DFT (PBEsol) run on trigonal cadmium sulfide (CdS) in P3m1, trigonal, +1.5% biaxial strain in the (0001) plane finished: computed minimum direct energy gap = 0.929 eV [expt.: unstrained CdS (wurtzite, P63mc): band gap = 2.42 eV (at Γ)]
HSE06@PBE run on trigonal CGeO8Si2 in P3, trigonal finished: computed minimum direct energy gap = 6.127 eV
HSE06@PBE run on ZnSnO3 in C2/m, +1.5% uniaxial strain along [001] finished: computed minimum direct energy gap = 2.389 eV [expt.: unstrained ZnSnO3 (R-3): band gap = 3.7 eV (powder, optical absorption)]
DFT (PBE) run on cubic Hf3O8Sn in P-43m, cubic finished: computed minimum direct energy gap = 3.845 eV
HSEsol run on rhombohedral LiNaNb2O6 in R3, rhombohedral finished: computed minimum direct energy gap = 4.513 eV
PBE0@PBE run on orthorhombic ordered Hf0.5Zr0.5O2 in Cmmm, orthorhombic, -1% biaxial strain in the (001) plane finished: computed minimum direct energy gap = 6.482 eV
HSE06@PBE run on rutile germanium dioxide, at 8 GPa finished: computed minimum direct energy gap = 4.194 eV [expt.: GeO2 (rutile, P42/mnm) at ambient pressure: band gap = 4.68 eV (10 K, optical absorption)]
DFT (r2SCAN) run on tetragonal BiLiO2 in P4mm, tetragonal finished: computed minimum direct energy gap = 1.944 eV
PBE0@PBE run on In2Ga3Al3N8 in Pm, -0.5% biaxial strain in the (100) plane finished: computed minimum direct energy gap = 3.333 eV
GW (G₀W₀@LDA) run on rock-salt rubidium iodide in Fm-3m, cubic finished: computed minimum direct energy gap = 5.868 eV [expt.: band gap = 6.1 eV (rocksalt)]
SCAN run on Hf2ZrSiO8 in P-4m2 finished: computed minimum direct energy gap = 2.261 eV
DFT (PBEsol) run on orthorhombic Al2As2InSb in Imm2, orthorhombic finished: computed minimum direct energy gap = 0.431 eV
HSEsol run on monoclinic silver carbonate finished: computed minimum direct energy gap = 2.588 eV
HSEsol run on trigonal Cu2InO4Sc in P-3m1, trigonal finished: computed minimum direct energy gap = 2.784 eV
PBE+U run on tetragonal zirconium germanate (ZrGeO4) in P-421m, tetragonal finished: computed minimum direct energy gap = 2.440 eV
DFT (PBE) run on tetragonal GeO8SiZr2 in P-4m2, tetragonal finished: computed minimum direct energy gap = 1.473 eV
DFT (PBEsol) run on monoclinic ordered Zn0.25Cd0.75S in Cm, monoclinic, +1% uniaxial strain along [001] finished: computed minimum direct energy gap = 1.169 eV
WC run on rhombohedral zinc chloride (ZnCl2) in R-3m, rhombohedral, at 0.5 GPa finished: computed minimum direct energy gap = 4.199 eV
GLLB-SC run on zinc-blende beryllium selenide in F-43m, cubic, +4.5% shear strain between [110] and [001] finished: computed minimum direct energy gap = 5.597 eV [expt.: unstrained BeSe (zincblende, F-43m): smallest direct gap = 5.5 eV (direct gap at zone centre)]
GW (G₀W₀@PBE) run on tetragonal ordered In0.5Al0.5P in P-4m2, tetragonal finished: computed minimum direct energy gap = 2.456 eV [expt.: In0.5Al0.5P (zincblende random alloy, F-43m): smallest direct gap = 2.6 eV (film, low-temperature optical absorption)]
hybrid DFT (HSE06) run on antimony triiodide (SbI3), two-dimensional (2D) nanosheet finished: computed minimum direct energy gap = 2.951 eV
PBE0@PBE run on hexagonal zinc telluride (ZnTe) in P63mc, hexagonal finished: computed minimum direct energy gap = 2.962 eV [expt.: ZnTe (F-43m): band gap = 2.28 eV (298 K)]
HSE06@PBE run on orthorhombic tellurium tetrafluoride (TeF4) in P212121, orthorhombic finished: computed minimum direct energy gap = 5.234 eV
DFT (LDA) run on monoclinic silver orthovanadate (Ag3VO4) in C2/c, monoclinic finished: computed minimum direct energy gap = 1.177 eV